Calculated properties

[HSE06] LiReBr6 (C2/m, no. 12): calculated E_gap = 0.06 eV
[HSE06] RbNa2CrF8 (P-1, no. 2): calculated E_gap = 3.35 eV
[HSE06] BaPTe3 (P21/c, no. 14): calculated E_gap = 1.79 eV
[HSE06] ZnV2O4 (Cm): calculated E_gap = 2.77 eV
[r2SCAN] Sr2RuNbO6 (I4/m, no. 87): calculated E_gap = 0.00 eV
[HSE06] Ba2LaBiO6 (I4/m): calculated E_gap = 3.54 eV [experiment: Ba2LaBiO6 (C2/m): band gap = 1.6 eV (optical absorption)]
[HSE06] wurtzite-stannite Cu2ZnSiSe4: calculated E_gap = 1.68 eV [experiment: band gap = 2.2 eV (wurtz-stannite, indirect, E parallel to c, extrapolated to 0 K)]
[HSE06] Pb6Sb2AsI3 (C2/m, no. 12): calculated E_gap = 0.00 eV